DFT results

According to HSE12s, a (010)-oriented surface of Ga2Sr2BaSi2 in Immm, No. 71 (12.1 Å film) (remark: doubtful: it includes the strain energy of another functional's geometry) has a γ_surf of 0.9 J/m2.

According to HSE, the (110) surface of Rh2CuAl in Fm-3m (8.3 Å film) (remark: doubtful: it includes the strain energy of another functional's geometry) has a γ_surf of 2.0 J/m2.

At the GGA-PBEsol level, K3AgF4 in P63/mmc (remark: doubtful: the cell and its end members may not have kept one structure) shows a ΔH_mix relative to AgF (P63/mmc) and KF (P63/mmc) of 34.08 meV per atom.

According to r²SCAN+D3(BJ), ErHCl in R-3m, No. 166 has an atomic volume of 18 Å^3/atom. Experimentally, it has a volume of 17.95 Å³/atom (diffraction).

According to PET-OMat-S+D3(BJ) (machine-learned potential), Ga substituting for Ge (site 1 of 2) in YGe2NbO8 in I-4m2 (1 in 8) has a ΔE_sub of 0.7 eV.

According to optPBE-vdW, NiCoTaSi3 in R3m, No. 160 has a DOS near E_F (about ±0.4 eV) of 0.268 states/eV per atom.

At the DD-r²SCANH level, CrIn2O6 in I-42m, No. 121 shows a 50th-percentile optical transition energy of 7.302 eV.

At the GFN1-xTB (tight binding) level, SnMo3S6Se2 in P3m1, No. 156 shows a DOS near E_F (about ±0.4 eV) of 0.120 states/eV per atom.

According to SevenNet-0 (machine-learned potential), Ta-site Fe (FeTa) in TaSi2 in P3212, No. 153 (1 in 9) has a ΔE_sub of 1.6 eV.

According to HSE, a (001)-oriented surface of Al12Re in Im-3, No. 204 (7.5 Å film) (remark: doubtful: it includes the strain energy of another functional's geometry) has a γ_surf of 1.3 J/m2.

According to HSE, Sr4Ca4SiGe3 in I4mm has a calculated electronic band gap of 0.9 eV.

At the r²SCAN level, a neutral H interstitial in B-Ta2O5 in C2/c (28-atom cell) shows a calculated widest band gap in the vicinity of the Fermi level of 3.422 eV and a calculated energy separation between the highest filled and lowest empty states of 0.088 eV. Measurements on undoped Ta2O5 (Amm2) find a band gap of 4.0 eV (powder, diffuse reflectance).

At the r²SCAN level, a (100)-oriented surface of ZnNi4O5 in C2/m, No. 12 (4.3 Å film) (remark: not the ground state) shows a magnetization M of 0.7 μB per atom.

According to GGA-PBEsol, a (010)-oriented surface of NbRbS3 in Cmc21, No. 36 (6.1 Å film) has a mean nearest-neighbour distance of 2.511 Å, a slab thickness between the outermost nuclei of 4.163 Å and a minimum nearest-neighbour distance of 2.237 Å.

At the GGA-PBEsol level, BiCu2In2Sb in P-4m2, No. 115 shows an atomic volume of 22 Å^3/atom.

At the MACE-MPA-0 (machine-learned potential) level, a neutral C-on-Si antisite (next to 1 C) in GeSi4C in Imm2 (30-atom cell, from the pure elements) shows a formation energy of 1.4 eV.

According to r²SCAN, Al-site Cd (CdAl) (site 3 of 3) in ordered In0.25Ga0.25Al0.5P in P-4m2, No. 115 (1 in 8) has a calculated widest band gap in the vicinity of the Fermi level of 1.571 eV and a calculated energy separation between the highest filled and lowest empty states of 0.000 eV.

According to r²SCAN, a neutral O vacancy (VO) (next to 1 Nb and 1 Ti) in Nb2TiK3O9 in P-3m1, No. 164 (30-atom cell) has an average outward breathing displacement of the defect's nearest neighbours of 0.303 Å and a maximum atomic displacement in the host lattice of 0.314 Å.

At the GGA-PBEsol level, a neutral K vacancy (VK) in ordered Cs2.5K0.5Bi in P-6m2, No. 187 (32-atom cell) shows a DOS near E_F (about ±0.4 eV) of 0.935 states/eV per atom.

At the r²SCAN level, a (010)-oriented surface of NbBi2NaO6 in P21/c, No. 14 (12.1 Å film) shows a VBM depth below vacuum of 6.0 eV.

According to r²SCAN, SnPtS3Se in C2/m has a calculated widest band gap in the vicinity of the Fermi level of 0.884 eV and a calculated energy separation between the highest filled and lowest empty states of 0.884 eV.

At the HSE level, a (010)-oriented surface of SnAg2Se3 in Fdd2, No. 43 (6.4 Å film) shows a CBM depth below vacuum of 5.0 eV.

At the GGA-PBEsol level, Sr3Mn2NiO9 in P-3m1 shows a DOS near E_F (about ±0.4 eV) of 0.668 states/eV per atom, a spin polarization near the Fermi level of 57.48 %, a largest normal-mode wavenumber at the simulation cell's Brillouin-zone center of 629.8 cm^-1 and a maximum local spin moment of 2.089 μB.

According to GGA-PBEsol, a slab cut parallel to the (010) plane of Pd5Fe (about 11 Å thick) has a unit cell dimension a of 3.829 Å, a unit-cell edge length b of 3.883 Å, a mean nearest-neighbour distance of 2.652 Å and a thickness between the outermost atoms of 9.393 Å.

At the GGA-PBEsol level, a (010)-oriented surface of AlIn2P3 in Cm, No. 8 (6.1 Å film) shows a CBM depth below vacuum of 5.0 eV.

According to r²SCAN, a neutral Te antisite on the Pb site (TePb) (site 1 of 4) in ordered PbS0.5Se0.375Te0.125 in P-1, No. 2 (32-atom cell, from the pure elements) has a formation energy of 2.2 eV.

According to HSE, TaTiSr2O6 in Fm-3m, No. 225 has a DOS near E_F (about ±0.4 eV) of 0.191 states/eV per atom.

According to GGA-PBEsol, a (100)-oriented surface of MgBa5 in C2/m, No. 12 (13.6 Å film) has a workfunction of 2.5 eV.

At the PBEsol+DMFT level, Mo substituting for Sn in pyrite-type SnO2 in Pa-3 (25% Mo) shows a maximum PM-phase persistent d-shell moment of 1.809 μB and an instantaneous d-shell moment (maximum over sites) of 2.152 μB.

According to GGA-PBEsol, As-site Mg (MgAs) in famatinite-type Cu3AsSe4 (1 in 4) has a ΔE_sub of -1.7 eV.

At the GGA-PBEsol level, a neutral Ca vacancy in Ca2YAu3 in Cmmm (24-atom cell, from the pure elements) shows a formation energy of 1.7 eV.

At the HSE level, Cu2NiSc3 in Cmmm, No. 65 shows a DOS near E_F (about ±0.4 eV) of 0.525 states/eV per atom.